Within r2SCAN, Ga2AlN3 [I-4m2] (at 10 GPa) is found to have a computed E$_g$ (direct) of 3.232 eV. In experiments on Ga2AlN3 (alloy, P63mc), the band gap is 4.09 eV (film, photoluminescence peak).
Within PBEsol, Cd$_2$MgS$_2$Se$_2$Zn [#6] (remark: doubtful) is found to have a mean high-frequency relative permittivity of 6.283 and a n$_∞$ (orientational average) of 2.506.
IrPtRh$_2$ [#10] was studied in optB88-vdW, where its N(E) within ~0.4 eV of E$_F$ equals 1.477 states/eV per atom and its alloy formation enthalpy from the R$\bar{3}$m parent compounds IrRh and PtRh equals 27.72 meV atom⁻¹.
AlGaHf$_4$Ni$_4$Sb$_2$ [#82] was studied in SevenNet-l3i5 (machine-learned potential), where its bulk modulus B$_0$ equals 137 GPa.
GaInO$_3$ [#161] (ε$_{biax}$ = +0.75% in the (0001) plane) was studied in PBE0, where its computed E$_g$ (direct) equals 4.120 eV. As measured, unstrained GaInO3 (β-Ga2O3 type, C2/m) has a band gap of 3.3 eV (approximate).
NbPd$_2$V [#123] was studied in rMS-RPBEl, where its N(E) within ~0.2 eV of E$_F$ equals 0.857 states/eV per atom.
Within r2SCAN, AgCdCuGeS$_3$Se [#1] is found to have an average distance between S and its 4 nearest neighbours of 2.409 angstrom.
Within HSE06, AlCu$_2$Sn$_3$ [#42] (remark: without LO-TO splitting) is found to have an ω$_{max}$(Γ) of 171 1/cm.
Within HSE06, Cd$_2$K$_2$Po$_2$S [#12] is found to have a computed energy gap of 1.5 eV.
Within B3LYP, Mg$_2$O$_8$P$_2$Sr [#148] is found to have a computed energy gap of 7.8 eV.
tetragonal germanium arsenide was studied in HSE06, where its N(E) within ~0.2 eV of E$_F$ equals 0.196 states/eV per atom and its mean magnitude of the group velocity on the Fermi surface equals 16.67 10⁵ m/s.
zinc-blende aluminum phosphide (ε$_{biax}$ = -1.6% in the (111) plane) was studied in SevenNet-l3i5 (machine-learned potential), where its E$_{strained}$ − E$_{unstrained}$ equals 6.230 meV atom⁻¹ and its average in-plane normal stress (+ tensile, − compressive) equals -3.063 GPa.
Within LDA, B$_4$Ni [#166] (ε$_{biax}$ = +2% in the (0001) plane, all other strains zero) is found to have a computed energy gap of 0.0 eV.
TiIrSi2 [Pmc21] was studied in r2SCAN, where its heat of formation equals -0.6 eV atom⁻¹.
Within HSE06, Sn2As2STe4 [P-3m1] is found to have a computed energy gap of 0.5 eV.
Within PET-OMat-S (machine-learned potential), Co$_2$ReTi$_3$ [#123] is found to have a bulk modulus B$_0$ of 173 GPa.
CuNi$_2$Ta [#123] was studied in MACE-MPA-0 (machine-learned potential) (remark: doubtful: the cell is unstable against strain in DFT), where its single-crystal elastic constant C44 equals 81.07 GPa and its Voigt-Reuss-Hill Poisson ratio ν$_{VRH}$ equals 0.408.
Cd$_2$GaKSe$_4$ [#82] was studied in PET-OMat-S (machine-learned potential), where its lowest ω$_{opt}$(Γ) (< 0 if imaginary) equals 29.47 1/cm.
CaCd$_2$Cs$_2$Te$_4$ [#12] was studied in MACE-MPA-0 (machine-learned potential), where its volume equals 40 Å³/atom.
GaNb$_2$Sb$_3$ [#115] was studied in HSE06, where its volume equals 20 Å³/atom.
Within PET-OMat-S (machine-learned potential), Ca$_6$HfS$_8$ [#225] is found to have a volume of 24 Å³/atom.
Within PBEsol, B$_2$Ba$_2$O$_6$Sr [#12] is found to have a heat of formation of -2.9 eV atom⁻¹.
Within PBEsol, GaGeTaZn [#119] (remark: doubtful) is found to have a Drude plasma energy ħω_p along the c axis of 3.199 eV.
Within N12, C$_6$Si$_4$TaTi [#156] is found to have a heat of formation of 0.0 eV atom⁻¹.